When ordered CrAl₀.₅Ga₀.₅O₃ in R3, No. 146 is calculated with PET-OMat-S (machine-learned potential) (remark: not the ground state), the volume is 10 Å³ per atom.
When Ruddlesden-Popper Ba₂RuO₄ is calculated with SevenNet-0 (machine-learned potential), the volume is 16 Å³ per atom.
When Ru in Fm-3m is calculated with r²SCAN+rVV10, the volume is 13 Å³ per atom. Measurements on Ru (P63/mmc) find a volume of 13.55 Å³/atom (diffraction).
We ran MACE-MPA-0 (machine-learned potential) on L11 CuPt and found that its volume is 14 Å³ per atom.
We ran SevenNet-l3i5 (machine-learned potential) on Cu₆AlGe in Pmm2, No. 25 (+1% (100) biaxial strain) and found that its volume is 13 Å³ per atom.
When ordered In₀.₆₂₅Ga₀.₃₇₅S in P3m1, No. 156 is calculated with r²SCAN+D3(BJ), the volume is 24 Å³ per atom.
When SnBeSe₂ in R-3m, No. 166 is calculated with r²SCAN, the volume is 21 Å³ per atom.
When Hf₄CN₃ in Pm-3m, No. 221 (+0.5% (001) biaxial strain) is calculated with PET-MAD-S 1.6 (machine-learned potential), the volume is 12 Å³ per atom.
When Zn5Sn in R32 is calculated with GGA-PBE, the volume is 19 Å³ per atom.
When CoRhAl2 in P4/mmm is calculated with GGA-PBE, the volume is 13 Å³ per atom.
When Sn₂CGe in P3m1, No. 156 is calculated with GGA-PBE, the volume is 23 Å³ per atom.
When ordered In₀.₂₅Ga₀.₇₅Se₀.₇₅S₀.₂₅ in P3m1, No. 156 (-2.4% (0001) biaxial strain) is calculated with PBE+D3(BJ), the volume is 24 Å³ per atom.
When Ga₂AlSbAs₂ in P3m1, No. 156 (-2% [11-20] uniaxial strain) is calculated with GGA-PBEsol, the volume is 25 Å³ per atom.
When Bi2PbSnO6 in R-3 is calculated with GGA-PBEsol, the volume is 16 Å³ per atom.
When Ni4AgCuSn2 in R-3m (+1.6% uniaxial strain along [1-100]) is calculated with GGA-PBE, the volume is 14 Å³ per atom.
When sodium tantalate in R-3, No. 148 is calculated with GGA-PBEsol, the volume is 13 Å³ per atom. As measured, NaTaO3 (Pnma) has a volume of 12.54 Å³/atom (diffraction).